DFT results

| Compound | Symmetry | Case | Theory | Electron affinity [eV] | lab value |
|---|---|---|---|---|---|
| MoTe2 | P-6m2 | sheet, 4 layers | DFT-HSE06 | 3.8 | MoTe2 (P63/mmc): electron affinity = 4.14 eV (film, 5.6 nm, UPS valence edge combined with the Tauc gap) |